Simulation summary

AlGa₃Bi₄ (P-43m); DFT-PBEsol; frequency of the lowest Γ-point optical mode (negative values denote imaginary frequencies) 29.75 cm⁻¹
AlIn₃As₄ (P-43m), keeping the AlIn₃P₄ lattice; DFT-PBE; frequency of the lowest Γ-point optical mode (negative values denote imaginary frequencies) 28.89 cm⁻¹
zinc-blende beryllium selenide (F-43m), -3.6% strain applied along the [111] axis; PBE+D3(BJ); frequency of the lowest Γ-point optical mode (negative values denote imaginary frequencies) 527.1 cm⁻¹; direction-averaged optical dielectric constant 6.110; long-wavelength index of refraction (isotropic average) 2.472; signed birefringence (nε − nω) -0.027 [expt.: unstrained BeSe (F-43m): electronic permittivity = 6.1]
NaSb (P4/mmm); PBE+D3; frequency of the lowest Γ-point optical mode (negative values denote imaginary frequencies) 113.3 cm⁻¹
cubic PbTiO3 (Pm-3m); DFT-PBE; frequency of the lowest Γ-point optical mode (negative values denote imaginary frequencies) -186.6 cm⁻¹
OsPBi (Pmn2₁); PET-MAD-S 1.6 (machine-learned potential); frequency of the lowest Γ-point optical mode (negative values denote imaginary frequencies) 74.50 cm⁻¹
double perovskite BYNO, +0.5% (111) biaxial strain; PET-MAD-S 1.6+D3(BJ) (machine-learned potential); frequency of the lowest Γ-point optical mode (negative values denote imaginary frequencies) -88.66 cm⁻¹
In₂AlN₃ (P6₃mc); MACE-MPA-0 (machine-learned potential); frequency of the lowest Γ-point optical mode (negative values denote imaginary frequencies) 53.86 cm⁻¹
TaWN2 (Pmm2), -0.5% biaxial strain in the (010) plane; DFT-PBEsol; frequency of the lowest Γ-point optical mode (negative values denote imaginary frequencies) 147.7 cm⁻¹
PbFCl-type lanthanum oxyiodide; DFT-PBE; frequency of the lowest Γ-point optical mode (negative values denote imaginary frequencies) 49.01 cm⁻¹; direction-averaged optical dielectric constant 4.245; long-wavelength index of refraction (isotropic average) 2.060; signed birefringence (nε − nω) -0.266
SbNbO₄ (Pnna); DFT-r2SCAN; frequency of the lowest Γ-point optical mode (negative values denote imaginary frequencies) -39.51 cm⁻¹; direction-averaged optical dielectric constant 5.518; long-wavelength index of refraction (isotropic average) 2.349 [expt.: SbNbO4 (stibiocolumbite, Pna21): refractive index = 2.4588 (single crystal, at 589 nm, greatest principal value)]
SrGaGeH (P3m1); DFT-PBE; frequency of the lowest Γ-point optical mode (negative values denote imaginary frequencies) 108.4 cm⁻¹
Ni₂FeSi (Fm-3m), keeping the Ru₂FeSi lattice; DFT-r2SCAN; frequency of the lowest Γ-point optical mode (negative values denote imaginary frequencies) 89.74 cm⁻¹
ZnSnO3 (R3m); DFT (LDA); frequency of the lowest Γ-point optical mode (negative values denote imaginary frequencies) 121.2 cm⁻¹
yttrium hexaboride (YB₆) (Pm-3m); PET-MAD-S 1.6 (machine-learned potential); frequency of the lowest Γ-point optical mode (negative values denote imaginary frequencies) 68.14 cm⁻¹
ZrSn₃S₈ (R-3m); DFT-PBEsol; frequency of the lowest Γ-point optical mode (negative values denote imaginary frequencies) -26.24 cm⁻¹